Calculated properties

PBEsol predicts that TiSi2C3 in P3m1 (at 10 GPa) has a volume of 10.7 Å³/atom.

r2SCAN predicts that Fe6BSi2 in P-62m has a volume of 10.7 Å³/atom.

MACE-MPA-0 (machine-learned potential) predicts that BaZrSiO5 in C2/c has a volume of 14.9 Å³/atom.

HSE06 predicts that MnGa4 in Im-3m has a volume of 18.1 Å³/atom.

r2SCAN+SOC gives AgCuIn in I4mm ((100) biaxial strain, ε = -4.5%) a volume of 16.7 Å³/atom.

PET-OMAD-S (machine-learned potential) predicts that Mg2SnSiN4 in I-42m has a volume of 12.1 Å³/atom.

HSE06 predicts that TiAuIn in P63/mmc has a volume of 18.4 Å³/atom.

r2SCAN+SOC gives Ag3Al5 in P4mm a volume of 16.3 Å³/atom.

r2SCAN gives Cs2CoClF5 in I4mm (remark: doubtful: the run may have ended in a false, metastable or unconverged electronic or spin state) a volume of 21.5 Å³/atom.

LDA gives GeBi2Te4 in R-3m (+1.5% [1-100] uniaxial strain) a volume of 31.1 Å³/atom. Experimentally, unstrained GeBi2Te4 (R-3m) has a volume of 29.61 Å³/atom (diffraction).

PBEsol+D3(BJ) predicts that NaAgS in Cmme has a volume of 22.1 Å³/atom.

SevenNet-0 (machine-learned potential) predicts that CoAgNi4Ga2 in I4/mmm has a volume of 12.3 Å³/atom.

HSE06 gives Ti3VNiZn in Imm2 (remark: doubtful: it relaxed to a cell whose proportions differ from the given one's by over 8%) a volume of 14.7 Å³/atom.

HSE06 predicts that B2 PdAl in Pm-3m has a volume of 14.2 Å³/atom.

LDA predicts that GaAlSeS in P3m1 has a volume of 22.3 Å³/atom.

HSE06 gives HfV4W in F-43m a volume of 14.8 Å³/atom.

PBEsol predicts that AgCu2Ti in I-4m2 has a volume of 13.9 Å³/atom.

PET-OMAD-S (machine-learned potential) predicts that LaPd5Sn2 in I4/mmm has a volume of 18.1 Å³/atom.

PBEsol gives Sn4Se2STe in Cmmm a volume of 26.7 Å³/atom.

AM05 predicts that Al3Ru2 in P-3m1 has a volume of 15.4 Å³/atom.

bond-order (force field) gives ZnTe ((001) biaxial strain, ε = -1.5%) a volume of 27.1 Å³/atom. In the lab, unstrained ZnTe (F-43m) shows a volume of 28.08 Å³/atom (diffraction).

PBEsol predicts that Ba2SrV2O8 in R-3m has a volume of 15.0 Å³/atom.

MS1 predicts that BeCd2O3 in Imm2 has a volume of 12.6 Å³/atom.

PBEsol gives MoIrPt in I4mm a volume of 14.7 Å³/atom.

vdW-DF2 predicts that Na2CdSnCl6 in R3 has a volume of 27.7 Å³/atom.

PBEsol gives Ca4SSe3 in Pmmm a volume of 24.5 Å³/atom.

PBEsol predicts that In2Ga3P3Bi2 in R3m has a volume of 26.5 Å³/atom.

optB88-vdW gives NaSrGaF6 in P312 a volume of 14.9 Å³/atom.

HSE06+D3(BJ) predicts that Pd5SnSe2 in I4/mmm has a volume of 16.6 Å³/atom.

HSE06 predicts that CdHg2ZnTe4 in P-4m2 ((110) biaxial strain, ε = -1%) has a volume of 33.4 Å³/atom.

PET-OMat-S (machine-learned potential) predicts that Pb4CdSTe4 in R-3m has a volume of 32.3 Å³/atom.

PET-OMAD-S (machine-learned potential) predicts that SrAg2Ga in R-3m has a volume of 23.5 Å³/atom.